Calculated properties

compound	space group	case	method	calculated direct gap Eg,dir [eV]	experiment
Mg4GaNbO8	F-43m	-	r²SCAN	3.952	-
La3YS6	P3m1	-	r²SCAN50	5.609	-
La2S3	P-3m1	-	r²SCAN+D3(BJ)	2.650	La2S3 (γ, Th3P4-defect structure, I-43d): optical gap = 2.8 eV
InAlN2	P3m1	under uniaxial strain of +1% in the [0001] direction	HSE06@PBE	1.962	Al0.5In0.5N (alloy, wurtzite, P63mc): optical gap = 2.56 eV (film, sputtered on sapphire, degenerate n-type 10^20-10^21 cm-3, Burstein-Moss shifted)
KCu3Se2	P-3m1	constrained to the RbCu3Se2 lattice	GW (G0W0 from r²SCAN)	2.024	-
MgZn2N2	P-3m1	+1% biaxial strain parallel to (0001)	sX-LDA	1.232	-
Nb2O5	Pmmn	-	HSE06+D3(BJ)	4.617	Nb2O5 (orthorhombic, Pbam): band gap = 3.5 eV
KSc2NbO6	C2/m	constrained to the KY2NbO6 lattice	HSE	4.715	-
Pb5STe4	R-3m	-	r²SCAN	0.957	-
GaAl3N4	Amm2	under uniaxial strain of +1% in the [100] direction	DD-RSH-CAM	5.299	Al0.75Ga0.25N (alloy, wurtzite, P63mc): band gap = 5.25 eV (film, 300 K, deep-UV photoluminescence)
MgBe2SeS2	Cc	under uniaxial strain of +2.4% in the [001] direction, other dimensions fixed	SG4	2.844	-
LuHfNbO6	P-31c	-	HSE	5.180	-